Q: What does PBE give for the (10-10) face of anti-CdI2-type dititanium monoxide (P-3m1) (thickness t = 15.3 Å)?
A: The calculated energy gap is 0.00 eV.

Task: estimate the HSE06 result for a two-dimensional (2D) nanosheet of Bi2SeTe2 (R3m) (layer number N = 1).
Answer: calculated energy gap 1.59 eV
In the lab, bulk Bi2SeTe2 (tetradymite, rhombohedral, R-3m) shows a band gap of 0.26 eV (powder, 300 K, diffuse reflectance FT-IR).

Task: estimate the PBEsol result for a neutral Si vacancy in fluorite-type CoSi2 (Fm-3m) (24-atom cell, Co-rich).
Answer: defect formation enthalpy ΔHf 1.96 eV

Task: estimate the HSEsol result for a two-dimensional (2D) nanosheet of BiSbSeTe2 (R3m) (thickness of 2 layers) (remark: doubtful).
Answer: IP 5.80 eV

Q: What does LDA give for a two-dimensional (2D) nanosheet of WSSe (Cm) (thickness of 2 layers)?
A: The electron affinity is 3.61 eV.

Q: What does PBEsol give for the (010) face of HfTiSiGe (Pm) (thickness t = 12.9 Å)?
A: The E_surf is 1.86 J/m^2.

Task: estimate the r²SCAN+D3(BJ) result for an As_S center in HfSTe (P3m1) (1 of 9 replaced).
Answer: a-axis lattice constant 3.772 Å, lattice parameter c 6.418 Å, mean distance between the dopant and its 3 nearest neighbours 2.598 Å and atomic volume change ΔΩ/Ω0 -0.041 %

Q: What does PBEsol give for the (110) surface of Fe2CoNi (P4/mmm) (4.1 Å film)?
A: The largest local magnetic moment (spin contribution) is 2.885 μB.

Task: estimate the SevenNet-l3i5 (machine-learned potential) result for Mg3ZnSe4 (Pm-3m).
Answer: mean atomic volume 20.6 Å³/atom

Task: estimate the PBE result for the (001) surface of γ-LiFeO2 (I41/amd) (4.2 Å film) (remark: not the ground state).
Answer: E_surf 0.52 J/m^2

Task: estimate the r2SCAN result for the (010) face of TiIrSi2 (Pmc21) (thickness t = 4.6 Å).
Answer: E_surf 1.51 J/m^2

Q: What does PW91 give for the (0001) surface of hexagonal LaCl3 (P63/m) (4.4 Å film)?
A: The IP is 8.32 eV.